Computed values

hybrid DFT (HSE06) run on MgY2FeO6 [C2/m], at 6 GPa finished: max. atomic spin moment ms = 1.924 Bohr magnetons
DFT (PBEsol) run on CrO (chromium(II) oxide) [P4_2/mmc] finished: max. atomic spin moment ms = 3.019 Bohr magnetons, magnetocrystalline anisotropy energy E_MCA (positive favors an easy axis) = -0.087 meV atom⁻¹, magneto-crystalline anisotropy energy (MAE) per volume (positive values favour an easy axis) = -1.284 MJ/m³, orbital magnetic moment of the most magnetic element = -0.014 Bohr magnetons
PBEsol+U run on ilmenite-type nickel titanate, R-3 order with 25% unlike pairs finished: max. atomic spin moment ms = 1.701 Bohr magnetons; vs lab value: NiTiO3 (R-3): ordered moment 2.25 μB (for Ni)
DFT (LDA) run on BaVS3 (barium vanadium sulfide) [Pm-3m], at 6 GPa (remark: doubtful) finished: max. atomic spin moment ms = 0.269 Bohr magnetons